1. In5Ge (space group Cmmm): MACE-MPA-0 (machine-learned potential) (remark: doubtful: it relaxed to a cell whose proportions differ from the given one's by over 8%) bulk modulus 36 GPa
2. CuPt-ordered Ga2PAs, +0.5% biaxial strain in the (0001) plane: TPSSh computed lowest direct bandgap 1.695 eV [expt.: GaP0.5As0.5 (alloy, F-43m): smallest direct gap 2.04 eV (polycrystal, 1e+17 carriers per cm³, 300 K, electroreflectance)]
3. Ga4PAs2Sb (space group R3m): DFT (PBEsol) lowest optical-branch frequency at the BZ center (negative for an imaginary mode) 40.63 cm^-1, κl,avg (300 K) 19.28 W m-1 K-1, lattice thermal conductivity perpendicular to the c axis at 300 K 21.55 W m-1 K-1, lattice thermal conductivity parallel to c (300 K) 14.76 W m-1 K-1, Tr(κL)/3 at 300 K with zero isotopic mass variance 19.70 W m-1 K-1
4. HfZrS3Te (space group P3m1): optB88-vdW lowest optical-branch frequency at the BZ center (negative for an imaginary mode) 35.49 cm^-1
5. L12 GaFe3, +1.5% shear strain between [001] and [110]: hybrid DFT (HSE06) lowest optical-branch frequency at the BZ center (negative for an imaginary mode) 190.2 cm^-1
6. CuV2Si (space group P4/mmm): rMS-RPBEl electronic density of states near the Fermi level (within about 0.2 eV) 0.540 states/eV per atom
7. Ti6RuAlC4 (space group P-6m2): rev-vdW-DF2 (remark: doubtful: it includes the strain energy of another functional's geometry) E_f -0.81 eV atom⁻¹
8. Al4NP2Sb (space group P3m1): PET-OMat-S (machine-learned potential) lowest optical-branch frequency at the BZ center (negative for an imaginary mode) 47.96 cm^-1
9. MgSe2 (space group Pnnm): DFT (PBEsol) (remark: without LO-TO splitting) highest Γ-point phonon frequency 272 cm^-1
10. CsRb2Au3P2 (space group R-3m): MS0 mh* (harmonic average over directions) 0.716 m₀
11. FeCsF6 (space group R-3m), on the lattice of FrFeF6: DFT (PBEsol) magnetization M 0.38 μB per atom
12. PdCs2H6 (space group Fm-3m): DFT (LDA) lowest optical-branch frequency at the BZ center (negative for an imaginary mode) 61.36 cm^-1, mean electronic dielectric constant ε∞ 3.069, mean long-wavelength refractive index 1.752, Δn (ne − no) 0.000
13. Sn2RhIrMg4 (space group P-6m2): MS-PBEl computed electronic band gap 0.00 eV
14. ZnN6 (space group P21/c), +1% biaxial strain in the (100) plane: r2SCAN+D3(BJ) (remark: doubtful: the differences between the cells may be largely numerical noise or rounding; without LO-TO splitting) highest Γ-point phonon frequency 2281 cm^-1
15. TiVZn4 (space group F-43m): r2SCAN-L (remark: not the ground state; doubtful: differences from other cells or methods may come from unequal k-meshes, smearings or other settings) largest local spin magnetic moment μ_spin 2.118 μB
16. NaCsS (space group R-3m): TASK computed electronic band gap 4.65 eV
17. In2AuTi (space group P4/mmm): optB88-vdW average volume per atom 19.6 Å^3/atom
18. Bi4Zr4ZnMg3 (space group I4mm): hybrid DFT (HSE06) electronic density of states near the Fermi level (within about 0.4 eV) 0.343 states/eV per atom
19. CoCr2 (space group Fd-3m), -1% biaxial strain in the (111) plane: r2SCAN+rVV10 elastic strain energy 3.183 meV atom⁻¹, average in-plane stress (σxx + σyy)/2 (tensile > 0) -4.590 GPa
20. LiNaSe (space group F-43m): PET-OMAD-S+D3(BJ) (machine-learned potential) bulk modulus 35 GPa
21. Al5PtMoTi (space group Pmm2): HISS computed electronic band gap 0.00 eV
22. MnCd2S3 (space group P63mc), +3% biaxial strain in the (11-20) plane, other dimensions held: WC (remark: not the ground state) largest local spin magnetic moment μ_spin 4.590 μB
23. CaBaS2 (space group P63/mmc): DFT (r2SCAN) computed lowest direct bandgap 3.039 eV
24. In6P3SbAs2 (space group C2/m): DFT (r2SCAN) polycrystalline transverse sound velocity 2.233 km/s, Debye temperature from elastic constants 262.5 K
25. CaVBr5Cl (space group P1): DFT (LDA) largest local spin magnetic moment μ_spin 1.101 μB
26. CdLiNaO2 (space group C2/m), +1.5% biaxial strain in the (001) plane: hybrid DFT (HSE06) a-axis lattice constant 11.75 Å, length of lattice vector b 3.445 Å, unit-cell parameter c 6.657 Å, crystallographic density Dx 4.357 g cm⁻³, mean nearest-neighbour (NN) spacing 2.059 Å, minimum first-shell distance around Cd 2.123 Å
27. Nb2Pd (space group I4/mcm): DFT (r2SCAN) crystallographic density Dx 9.276 g cm⁻³, mean nearest-neighbour (NN) spacing 2.664 Å, a-axis lattice constant 6.373 Å, unit-cell parameter c 5.153 Å, average nearest-neighbor distance at the 10-coordinate Pd site 2.713 Å
28. Zn2NaK3Se4 (space group Cm): DFT (PBEsol) polycrystalline transverse sound velocity 1.615 km/s, Debye temperature from elastic constants 178.7 K
29. nickel disilicide (NiSi2) (space group Fm-3m): GFN1-xTB (tight binding) average volume per atom 14.9 Å^3/atom [expt.: volume 13.17 Å³/atom (diffraction)]
30. Al3NiLa (space group I4mm): PET-OMat-S (machine-learned potential) (remark: without LO-TO splitting) highest Γ-point phonon frequency 305 cm^-1
31. BiZn3I3 (space group Pm): DFT (r2SCAN) (remark: doubtful) ε(0) 10.6
32. FeMoCr2 (space group Fm-3m): PBEsol+SOC (remark: not the ground state) magnetization M 0.52 μB per atom